DFT results

Calculations on monoclinic scandium sesquitelluride (P21/m) with r²SCAN + SOC (remark: The undoped crystal's own electrons and holes change the coefficient by 10 μV/K or more up to 10¹⁸ per cm³ at 300 K, up to 10¹⁹ at 600 K and up to 10²⁰ at 900 K, and the second set's often at heavier doping and lower temperature too. Those values hang on the gap, and on giving electrons and holes the same relaxation time. r2SCAN usually makes a gap too narrow. HSE06 gives these bands a gap of 0.56 eV) yield an intrinsic Seebeck coefficient at 300 K of 117 μV K⁻¹, an intrinsic Seebeck coefficient at 600 K of 60 μV K⁻¹ and an intrinsic Seebeck coefficient at 900 K of 49 μV K⁻¹. With r²SCAN + SOC, we obtain for n-type carriers in rhombohedral yttrium(III) iodide (R-3) a S at carrier concentration 1e+18 cm⁻³ and T = 900 K of -790 μV K⁻¹, a S at carrier concentration 1e+19 cm⁻³ and T = 900 K of -592 μV K⁻¹, a S at carrier concentration 1e+20 cm⁻³ and T = 900 K of -394 μV K⁻¹ and a S at carrier concentration 1e+21 cm⁻³ and T = 900 K of -194 μV K⁻¹. With r2SCAN, we obtain for cubic silicon dioxide (I-43m) a volume per atom of 19 Å3/atom. In the lab, SiO2 (P3121) shows a volume of 12.58 Å³/atom (diffraction). With HSE06 + SOC, we obtain for monoclinic AgPt2S4 (P2/m) an intrinsic carrier concentration at 600 K of 1.2e+15 cm⁻³ and an intrinsic carrier concentration at 900 K of 1e+17 cm⁻³. Calculations on monoclinic palladium(II) diphosphate (C2/c) with r2SCAN yield a highest polar LO phonon frequency of 1210 cm^-1. With HSE06, we obtain for Ag2MgFeF7 (Imma) an electronic part of the relative permittivity (ε_el) of 2.50, an index of refraction of 1.58, a birefringence Δn of 0.016, a sub-bandgap reflectance of 0.051 and an electronic polarisability of 11.5 Å³ per formula unit. With r2SCAN, we obtain for monoclinic O6Sr2TaYb (P21/c) (at a temperature of 600 K) a frequency ω at which the normalized cumulative κ_L of 100 nm grains reaches 50% of 60 cm^-1 and a frequency ω at which the normalized cumulative κ_L of 100 nm grains reaches 90% of 227 cm^-1. With r²SCAN + SOC, we obtain for holes in Cs2TeO3 (P321) a (PF/τ)_max (300 K) of 13 ×10¹⁰ W/(m K² s), a (PF/τ)_max (600 K) of 15 ×10¹⁰ W/(m K² s) and a (PF/τ)_max (900 K) of 13 ×10¹⁰ W/(m K² s).